DFT results

When Na₅PF₂ (space group P4/mmm, no. 123) (external pressure of 6 GPa) is calculated with r2SCAN+D3(BJ), the unit-cell parameter a is 4.326 Å, the c lattice constant is 6.879 Å, the mass density is 2.373 g/cm³, the average nearest-neighbor distance is 2.262 Å, the shortest Na nearest-neighbour distance is 2.169 Å and the largest Na–ligand distance in the first coordination shell is 2.194 Å. When GeBi₃SbTe₇ (space group P3m1, no. 156) ((0001)-plane biaxial strain: +1.5%) is calculated with rev-vdW-DF2, the unit-cell parameter a is 4.433 Å, the c lattice constant is 23.46 Å, the mass density is 7.129 g/cm³, the average nearest-neighbor distance is 3.085 Å, the shortest Ge nearest-neighbour distance is 3.031 Å and the largest Ge–ligand distance in the first coordination shell is 3.043 Å. When Sn3GeTe3Se (space group R3m) (-3% biaxial strain in the (0001) plane) is calculated with DFT (PBEsol), the unit-cell parameter a is 8.396 Å, the c lattice constant is 11.32 Å, the mass density is 6.417 g/cm³, the average nearest-neighbor distance is 2.814 Å, the shortest Sn nearest-neighbour distance is 2.807 Å and the largest Sn–ligand distance in the first coordination shell is 3.358 Å. We ran DFT (PBEsol) on ordered Zn₂Ge₀.₅Si₀.₅O₄ (space group I-4, no. 82) and found that its unit-cell parameter a is 7.075 Å, its c lattice constant is 6.534 Å, its mass density is 4.977 g/cm³, its average nearest-neighbor distance is 1.776 Å, its shortest O nearest-neighbour distance is 1.650 Å and its largest O–ligand distance in the first coordination shell is 1.956 Å. When LaAlRu (space group Imma, no. 74) ((001)-plane biaxial strain: +0.75%) is calculated with DFT (PBE), the unit-cell parameter a is 5.921 Å, the unit-cell edge length b is 5.954 Å, the c lattice constant is 6.925 Å, the mass density is 7.263 g/cm³, the average nearest-neighbor distance is 2.745 Å and the shortest La nearest-neighbour distance is 2.791 Å. We ran DFT (PBEsol) on WMo₂C₃ (space group P-6m2, no. 187) and found that its unit-cell parameter a is 2.894 Å, its c lattice constant is 8.441 Å, its mass density is 11.17 g/cm³, its average nearest-neighbor distance is 2.183 Å, its shortest W nearest-neighbour distance is 2.187 Å and its largest W–ligand distance in the first coordination shell is 2.187 Å. We ran DFT (PBEsol) on Mo2Si5C7 (space group R3m) (+3% biaxial strain in the (0001) plane) and found that its unit-cell parameter a is 3.184 Å, its c lattice constant is 54.80 Å, its mass density is 4.311 g/cm³, its average nearest-neighbor distance is 1.924 Å, its shortest Si nearest-neighbour distance is 1.888 Å and its largest Si–ligand distance in the first coordination shell is 1.935 Å. When Ta5WC6 (space group Cmmm) (-0.5% uniaxial strain along [001]) is calculated with DFT (PBE), the unit-cell parameter a is 4.458 Å, the unit-cell edge length b is 13.40 Å, the c lattice constant is 4.435 Å, the mass density is 14.55 g/cm³, the average nearest-neighbor distance is 2.216 Å and the shortest W nearest-neighbour distance is 2.217 Å. When AuZn₃B (space group P6/mmm, no. 191) (external pressure of 6 GPa) is calculated with DFT (PBE), the unit-cell parameter a is 5.188 Å, the c lattice constant is 5.721 Å, the mass density is 10.06 g/cm³, the average nearest-neighbor distance is 2.314 Å and the mean radius of the first coordination shell around the gold site is 2.958 Å. We ran DFT (PBEsol) on ordered CuS₀.₅Se₀.₅ (space group P3m1, no. 156) ((0001)-plane biaxial strain: -1%) and found that its unit-cell parameter a is 3.796 Å, its c lattice constant is 16.92 Å, its mass density is 5.619 g/cm³, its average nearest-neighbor distance is 2.263 Å, its shortest Se nearest-neighbour distance is 2.259 Å and its largest Se–ligand distance in the first coordination shell is 2.390 Å. When ordered Mg₀.₅Cd₀.₅SnO₃ (space group Pmn2₁, no. 31) ((001)-plane biaxial strain: -0.75%) is calculated with DFT (PBEsol), the unit-cell parameter a is 7.771 Å, the unit-cell edge length b is 5.484 Å, the c lattice constant is 5.409 Å, the mass density is 6.774 g/cm³, the average nearest-neighbor distance is 2.078 Å and the shortest O nearest-neighbour distance is 2.047 Å. As measured, Ag3Sb (Pmm2) has a = 2.979, b = 4.813, c = 5.215 Å (diffraction, on the paper's own axes). As measured, unstrained Ag3Sb (dyscrasite, Pmm2) has a density of 9.74 g/cm³. We ran DFT (r2SCAN) on dyscrasite (Ag₃Sb) (space group Pmm2, no. 25) (uniaxially strained by -0.8% along [100]) and found that its unit-cell parameter a is 3.164 Å, its unit-cell edge length b is 4.727 Å, its c lattice constant is 5.255 Å, its mass density is 9.411 g/cm³, its average nearest-neighbor distance is 2.924 Å and its shortest Sb nearest-neighbour distance is 2.965 Å. We ran PBE+U on GdWC₄ (space group Pbam, no. 55) and found that its unit-cell parameter a is 7.037 Å, its unit-cell edge length b is 12.65 Å and its c lattice constant is 2.973 Å. When TaZrS₃Te (space group P3m1, no. 156) (external pressure of 0.5 GPa) is calculated with r2SCAN+D3(BJ), the unit-cell parameter a is 3.558 Å, the c lattice constant is 12.42 Å, the mass density is 6.049 g/cm³, the average nearest-neighbor distance is 2.566 Å and the mean bond length between the Zr site and its 3 nearest neighbours is 2.503 Å. We ran DFT (PBE) on Zn₃SSeTe (space group Cm, no. 8) (uniaxially strained by -1.6% along [010]) and found that its unit-cell parameter a is 13.57 Å, its unit-cell edge length b is 4.026 Å, its c lattice constant is 5.810 Å, its mass density is 5.035 g/cm³, its average nearest-neighbor distance is 2.431 Å and its shortest Zn nearest-neighbour distance is 2.362 Å. When GeSiN₂O (space group Cm, no. 8) (uniaxially strained by +1.2% along [001]) is calculated with DFT (PBEsol), the unit-cell parameter a is 5.631 Å, the unit-cell edge length b is 9.095 Å, the c lattice constant is 5.054 Å, the mass density is 3.714 g/cm³, the average nearest-neighbor distance is 1.713 Å and the shortest Si nearest-neighbour distance is 1.638 Å.